Calculated properties

Hf<sub>3</sub>SnO<sub>8</sub> (space group P-1, triclinic) was studied in DFT-r2SCAN (remark: without LO-TO splitting), where its top zone-centre optical mode equals 783 cm⁻¹. MnHfO<sub>3</sub> (space group R3c, rhombohedral) was studied in r2SCAN+U (remark: without LO-TO splitting), where its top zone-centre optical mode equals 759 cm⁻¹. Within PBE0, Y5AlSi6O21 (space group C2) (remark: without LO-TO splitting) is found to have a top zone-centre optical mode of 1097 cm⁻¹. RbNaTlGaF<sub>6</sub> (space group F-43m, cubic) was studied in DFT-r2SCAN (remark: without LO-TO splitting), where its top zone-centre optical mode equals 527 cm⁻¹. ZnHfTa<sub>2</sub>O<sub>8</sub> (space group P2, monoclinic) was studied in DFT-HSE06 (remark: without LO-TO splitting), where its top zone-centre optical mode equals 860 cm⁻¹. Within DFT-r2SCAN, GdGaO3 (space group Pnma) (remark: without LO-TO splitting) is found to have a top zone-centre optical mode of 671 cm⁻¹. Within HSEsol, Al<sub>2</sub>HfO<sub>5</sub> (space group Cmcm, orthorhombic) (remark: without LO-TO splitting) is found to have a top zone-centre optical mode of 880 cm⁻¹. In experiments on Ca3WO6 (P21/c), the highest zone-centre phonon is 810 cm⁻¹ (polycrystal, Raman). Within DFT-HSE06, Ca<sub>3</sub>WO<sub>6</sub> (space group P2<sub>1</sub>/c, monoclinic) (remark: without LO-TO splitting) is found to have a top zone-centre optical mode of 830 cm⁻¹.